a search for surface states (r2SCAN) gives BaSr2(AsO4)2 (space group R-3m, #166) (remark: may differ on a face or cut of like energy; the crystal distorts in a learned potential) a computed reach of filled surface states into the gap of 0.16 eV.
HSE06 gives Al4SiC4 (space group P63mc, #186) a computed least direct gap of 2.66 eV. Experimentally, it has a smallest direct gap of 3.2 eV (hexagonal wurtzite-type Al4SiC4, phase modulated spectroscopic ellipsometry).
r2SCAN+rVV10 predicts that MnSbF9 (space group P-3, #147) has a computed band gap of 2.92 eV.
r2SCAN predicts that NbRuSi2 (space group Immm) has a bulk modulus of 220 GPa.